How well do first-principles methods describe SrIr4In2Ge4 (I-42m)?

### Band gap
| source | value | notes |
|---|---|---|
| measured | 0.25 eV | optical |
| DFT (r2SCAN) | 0.23 eV | calculated |
| hybrid DFT (HSE06) | 0.45 eV | calculated |